When Co1 Cu1 Fe1 in P3m1, #156 is calculated with PBEsol, the density is 9.129 g/cm³, the mean distance to the nearest neighbour is 2.443 Å, the lattice constant a is 2.466 Å, the lattice constant c is 6.161 Å and the mean distance from the Cu site to its 12 nearest neighbours is 2.499 Å.
We ran PBEsol on Mo1 S5 Ti1 in Pmn2_1, #31 (at 2 gigapascals) and found that its density is 3.542 g/cm³, its mean distance to the nearest neighbour is 2.206 Å, its shortest distance from S to its first shell of neighbours is 2.071 Å, its longest distance from S to its first shell of neighbours is 2.399 Å and its change in volume is -10.88 %.
When Al1 Ga1 Zn1 in R-3m, #166 is calculated with PBEsol, the density is 5.080 g/cm³, the mean distance to the nearest neighbour is 2.568 Å, the lattice constant a is 4.216 Å, the lattice constant c is 20.65 Å and the mean distance from the Zn site to its 8 nearest neighbours is 2.582 Å.
When K1 La1 Se6 Zr2 in P4/mmm, #123 is calculated with PBEsol, the density is 5.022 g/cm³, the mean distance to the nearest neighbour is 2.781 Å, the lattice constant a is 5.171 Å, the lattice constant c is 10.32 Å and the mean distance from the Zr site to its 6 nearest neighbours is 2.604 Å.
When B1 hafnium(IV) carbide (-1% (001) biaxial strain) is calculated with PBEsol, the density is 13.17 g/cm³, the mean distance to the nearest neighbour is 2.279 Å, the shortest distance from C to its first shell of neighbours is 2.279 Å, the longest distance from C to its first shell of neighbours is 2.312 Å and the strain normal to the (001) plane is 0.412 %. As measured, unstrained HfC (cubic, Fm-3m) has a density of 12.76 g/cm³ (theoretical density).
When C1 Ge1 Pb2 in Cm, #8 is calculated with r2SCAN, the density is 8.361 g/cm³, the mean distance to the nearest neighbour is 2.426 Å, the lattice constant a is 13.59 Å, the lattice constant b is 4.060 Å, the lattice constant c is 7.286 Å and the β of the conventional cell is 99.49 °.
When Ge2 La1 Ni2 in I4/mmm, #139 is calculated with PBE, the density is 7.559 g/cm³, the mean distance to the nearest neighbour is 2.569 Å, the lattice constant a is 4.217 Å, the lattice constant c is 9.919 Å and the mean distance from the Ge site to its 5 nearest neighbours is 2.454 Å. Measurements on Ge2 La1 Ni2 (I4/mmm) find a = 4.186, c = 9.904 Å (ThCr2Si2-type body-centred tetragonal, 300 K, powder XRD).
We ran PBEsol on Ga1 N3 Sc1 Y1 in Cm, #8 and found that its density is 4.844 g/cm³, its mean distance to the nearest neighbour is 2.037 Å, its lattice constant a is 6.135 Å, its lattice constant b is 10.73 Å, its lattice constant c is 5.116 Å and its β of the conventional cell is 90.01 °.
When Pb3 Si3 V10 in P-62m, #189 is calculated with r2SCAN, the density is 8.123 g/cm³, the mean distance to the nearest neighbour is 2.459 Å, the lattice constant a is 7.476 Å, the lattice constant c is 5.132 Å and the mean distance from the Pb site to its 11 nearest neighbours is 2.786 Å.
When spinel magnesium chromite is calculated with PBEsol (remark: not the ground state), the density is 4.420 g/cm³, the mean distance to the nearest neighbour is 1.979 Å, the lattice constant a is 8.330 Å and the mean distance from the Cr site to its 6 nearest neighbours is 1.988 Å. Experimentally, MgCr2O4 (Fd-3m) has a density of 4.39 g/cm³ (magnesiochromite (spinel)) and a = 8.29 Å (spinel).
When ordered Cd0.2Mg0.8O in Cm, #8 is calculated with PBEsol, the density is 3.796 g/cm³, the mean distance to the nearest neighbour is 1.994 Å, the lattice constant a is 10.96 Å, the lattice constant b is 3.290 Å, the lattice constant c is 8.100 Å and the β of the conventional cell is 119.8 °.
When MnFeCo3Ni3 in Pmm2 is calculated with PBEsol, the density is 9.142 g/cm³, the mean distance to the nearest neighbour is 2.440 Å, the lattice constant a is 3.468 Å, the lattice constant b is 3.515 Å, the lattice constant c is 6.910 Å and the mean distance from the Co site to its 12 nearest neighbours is 2.460 Å.
We ran PBEsol on ordered Si0.25Ge0.75 in P3m1, #156 and found that its density is 4.645 g/cm³, its mean distance to the nearest neighbour is 2.417 Å, its lattice constant a is 3.948 Å, its lattice constant c is 19.55 Å and its mean distance from the Si site to its 4 nearest neighbours is 2.412 Å.
We ran PBE on Ag3 In1 O2 in R-3m, #166 and found that its density is 6.491 g/cm³, its mean distance to the nearest neighbour is 2.139 Å, its lattice constant a is 6.492 Å, its lattice constant c is 9.892 Å and its mean distance from the In site to its 2 nearest neighbours is 2.363 Å.
We ran PBE on Li2 Mg1 Nb2 O7 in I4/mmm, #139 and found that its density is 3.943 g/cm³, its mean distance to the nearest neighbour is 2.029 Å, its lattice constant a is 3.931 Å, its lattice constant c is 18.31 Å and its mean distance from the Mg site to its 12 nearest neighbours is 2.691 Å.
When platinum ditelluride in P-3m1, #164 is calculated with PBE+D3(BJ), the density is 10.39 g/cm³, the mean distance to the nearest neighbour is 2.700 Å, the lattice constant a is 4.044 Å, the lattice constant c is 5.080 Å and the mean distance from the Te site to its 3 nearest neighbours is 2.700 Å. Experiment gives PtTe2 (P-3m1) a density of 10.16 g/cm³ (moncheite) and a = 4.025, c = 5.224 Å (trigonal 1T (CdI2 type), single crystal, X-ray diffraction).
We ran PBE+D3(BJ) on Re1 Se2 Te2 W1 in P3m1, #156 and found that its density is 10.07 g/cm³, its mean distance to the nearest neighbour is 2.588 Å, its lattice constant a is 3.361 Å, its lattice constant c is 13.20 Å and its mean distance from the Re site to its 6 nearest neighbours is 2.618 Å.
When ordered InTe0.5S0.5 in Cm, #8 is calculated with PBE, the density is 5.304 g/cm³, the mean distance to the nearest neighbour is 2.665 Å, the lattice constant a is 10.26 Å, the lattice constant b is 8.498 Å, the lattice constant c is 12.28 Å and the β of the conventional cell is 114.4 °.
When K1 O6 Y1 Zr2 in Amm2, #38 is calculated with r2SCAN, the density is 4.776 g/cm³, the mean distance to the nearest neighbour is 2.145 Å, the lattice constant a is 8.282 Å, the lattice constant b is 5.762 Å, the lattice constant c is 5.923 Å and the mean distance from the Zr site to its 6 nearest neighbours is 2.090 Å.
We ran PBE on rock-salt sodium fluoride in Fm-3m, #225 and found that its density is 2.692 g/cm³, its mean distance to the nearest neighbour is 2.348 Å, its lattice constant a is 4.697 Å and its mean distance from the F site to its 6 nearest neighbours is 2.348 Å. Measurements on NaF (Fm-3m) find a density of 2.8 g/cm³ (villiaumite, from specific gravity) and a = 4.62 Å (298 K).
When PbSe in Cmcm is calculated with rev-vdW-DF2, the density is 8.279 g/cm³, the mean distance to the nearest neighbour is 2.847 Å, the lattice constant a is 4.279 Å, the lattice constant b is 11.99 Å, the lattice constant c is 4.474 Å and the shortest distance from Pb to another atom is 2.847 Å. Measurements on PbSe (clausthalite, Fm-3m) find a density of 8.1 g/cm³ (288 K).
When Al2 O6 Pb1 Sn1 in P4/mmm, #123 is calculated with PBE, the density is 7.342 g/cm³, the mean distance to the nearest neighbour is 2.021 Å, the lattice constant a is 3.796 Å, the lattice constant c is 7.470 Å and the mean distance from the Al site to its 6 nearest neighbours is 1.892 Å.
When Mo1 Ru2 Ti1 in P4/mmm, #123 is calculated with PBE, the density is 9.757 g/cm³, the mean distance to the nearest neighbour is 2.646 Å, the lattice constant a is 2.990 Å, the lattice constant c is 6.588 Å and the mean distance from the Mo site to its 14 nearest neighbours is 2.897 Å.
We ran PBEsol on ordered ZnS0.5Se0.5 in P-4m2, #115 and found that its density is 4.840 g/cm³, its mean distance to the nearest neighbour is 2.359 Å, its lattice constant a is 3.886 Å, its lattice constant c is 5.493 Å and its shortest distance from Zn to another atom is 2.338 Å.